Computed values

Experiment gives unstrained Ta2O5 (Pmmm) a volume of 12.73 Å³/atom (diffraction). With PET-OMAD-S+D3(BJ) (machine-learned potential), we obtain for Ta$_{2}$O$_{5}$ (tantala) (Pmm2) (biaxial ε$_{∥}$ = +3%, (100) plane) a cell volume per atom of 13 Å³ per atom.
With DFT-LDA, we obtain for beta-tin(IV) nitride (P6$_{3}$/m) a cell volume per atom of 16 Å³ per atom.
Calculations on ordered In$_{0.5}$Al$_{0.5}$N (P3m1) with PET-OMAD-S (machine-learned potential) yield a cell volume per atom of 13 Å³ per atom.
In experiments on Bi (R-3m), the volume is 35.38 Å³/atom (diffraction). With r2SCAN meta-GGA, we obtain for simple cubic Bi (Pm-3m) (started as P21/m) a cell volume per atom of 34 Å³ per atom.
Calculations on MgHf$_{2}$O$_{5}$ (Cmcm) with SevenNet-l3i5 (machine-learned potential) yield a cell volume per atom of 13 Å³ per atom.
With DFT (PBEsol), we obtain for CrTaO$_{4}$ (chromium tantalate) (Cmmm) a cell volume per atom of 11 Å³ per atom.
When WP (Pnma) at ambient pressure is measured, the volume is 14.39 Å³/atom (diffraction). Calculations on WP (P63/mmc) (at 2.5 GPa, started as wurtzite) with optB86b-vdW yield a cell volume per atom of 18 Å³ per atom.
With SevenNet-l3i5 (machine-learned potential), we obtain for NiCo$_{2}$Si$_{6}$ (P$\bar{3}$m1) a cell volume per atom of 13 Å³ per atom.
Calculations on MgGd$_{3}$AlS$_{7}$ (P6$_{3}$) with PBE+U yield a cell volume per atom of 22 Å³ per atom.
Calculations on MgScGaO$_{4}$ (R3m) (ε_[0001] = +1.5%, uniaxial) with PET-OMat-S (machine-learned potential) yield a cell volume per atom of 12 Å³ per atom.
Calculations on Co3Ni5B4 (Amm2) (at 4 GPa) with DFT (PBE) yield a cell volume per atom of 9 Å³ per atom.
As measured, unstrained CsSnI3 (Pnma) has a volume of 43.59 Å³/atom (300 K, diffraction). With DFT (PBEsol), we obtain for alpha-cesium tin triiodide (ε_[001] = +0.8%, uniaxial) a cell volume per atom of 47 Å³ per atom.